First-principles data

SrCuO2 (Cmcm) by r²SCAN -> a-axis length 3.597 angstrom, b-axis lattice constant 16.12 angstrom, unit cell dimension c 3.931 angstrom, theoretical density 5.336 g cm⁻³, mean nearest-neighbor separation 2.035 angstrom, shortest interatomic distance 1.884 angstrom [observed: a = 3.574, b = 16.332, c = 3.911 Å (orthorhombic, zigzag Cu-O chains, powder X-ray diffraction, on the paper's own axes), density = 5.32 g/cm³ (single crystal, X-ray density)]
Pt6Pd2Cu (P-6m2), Ir at the Pt position (Ir_Pt) (next to 3 Pd and 9 Pt), 16.7% Ir by r²SCAN -> a-axis length 2.720 angstrom, unit cell dimension c 20.92 angstrom, avg. dopant–NN distance (12 neighbors) 2.739 angstrom, relative variation of the volume per atom -0.884 %
In4Ga4As3Sb5 (P1), Se at the As position (Se_As) (site 2 of 2), 1 in 6 by r²SCAN -> a-axis length 6.220 angstrom, b-axis lattice constant 8.792 angstrom, unit cell dimension c 9.767 angstrom, avg. dopant–NN distance (4 neighbors) 2.700 angstrom, relative variation of the volume per atom 1.115 %
HfCo6Si6 (P6/mmm), Fe at the Co position (Fe_Co), 16.7% Fe by r²SCAN -> a-axis length 4.853 angstrom, unit cell dimension c 7.519 angstrom, avg. dopant–NN distance (10 neighbors) 2.424 angstrom, relative variation of the volume per atom 0.779 %
HfTi3C2N2 (Pmmm), O at the N position (O_N) (next to 2 Hf and 4 Ti), 12.5% O by r²SCAN -> a-axis length 3.109 angstrom, b-axis lattice constant 4.329 angstrom, unit cell dimension c 6.229 angstrom, avg. dopant–NN distance (6 neighbors) 2.295 angstrom, relative variation of the volume per atom 0.276 %
Na2Ga2GeS6 (Fdd2) by HSE06 -> a-axis length 12.56 angstrom, b-axis lattice constant 22.75 angstrom, unit cell dimension c 7.413 angstrom [observed: a = 12.405, b = 22.73, c = 7.274 Å (293 K, diffraction, on the paper's own axes)]
LaPtSi2 (C2/c), Ga at the Si position (Ga_Si) (3-fold site), 1 in 16 by r²SCAN -> a-axis length 4.368 angstrom, b-axis lattice constant 17.01 angstrom, unit cell dimension c 4.265 angstrom, avg. dopant–NN distance (3 neighbors) 2.514 angstrom, relative variation of the volume per atom 0.577 %
Ge4Si11C (Pm), P at the Si position (P_Si) (site 9 of 11), 1 in 22 by r²SCAN -> a-axis length 6.556 angstrom, b-axis lattice constant 3.803 angstrom, unit cell dimension c 12.52 angstrom, avg. dopant–NN distance (4 neighbors) 2.325 angstrom, relative variation of the volume per atom -0.709 %
CrRhAs (P31m) by r²SCAN (remark: not the ground state) -> a-axis length 6.476 angstrom, unit cell dimension c 3.722 angstrom
Y2CuTe (P2_1/m), Co at the Cu position (Co_Cu), 1 in 8 by r²SCAN -> a-axis length 4.092 angstrom, b-axis lattice constant 4.371 angstrom, unit cell dimension c 11.59 angstrom, avg. dopant–NN distance (9 neighbors) 2.833 angstrom, relative variation of the volume per atom -0.150 %
W3MoS3Te5 (P1) by r2SCAN+rVV10 -> a-axis length 3.390 angstrom, b-axis lattice constant 5.869 angstrom, unit cell dimension c 14.15 angstrom
Ge2Si5C5Sn2 (R3m), In at the Ge position (In_Ge) (site 2 of 2), 1 in 6 by r²SCAN -> a-axis length 3.413 angstrom, unit cell dimension c 61.55 angstrom, avg. dopant–NN distance (4 neighbors) 2.444 angstrom, relative variation of the volume per atom 0.815 %
WVS3Te (P3m1), As substituting for S (site 5 of 6), 1 in 18 by r2SCAN+D3(BJ) -> a-axis length 3.285 angstrom, unit cell dimension c 25.12 angstrom, avg. dopant–NN distance (3 neighbors) 2.425 angstrom, relative variation of the volume per atom 0.870 %
CaY3 (P6_3/mmc), Ba at the Ca position (Ba_Ca), 1 in 6 by r²SCAN -> a-axis length 7.473 angstrom, unit cell dimension c 5.848 angstrom, avg. dopant–NN distance (12 neighbors) 3.735 angstrom, relative variation of the volume per atom 1.248 %
Sc2Pt3IrGe4 (C222) by r²SCAN -> a-axis length 5.630 angstrom, b-axis lattice constant 5.637 angstrom, unit cell dimension c 10.90 angstrom
Nb3Ag2 (Fmmm) by r²SCAN -> a-axis length 4.767 angstrom, b-axis lattice constant 4.770 angstrom, unit cell dimension c 15.56 angstrom, theoretical density 9.282 g cm⁻³, mean nearest-neighbor separation 2.811 angstrom, mean Ag–neighbor distance (14 nearest neighbors) 3.042 angstrom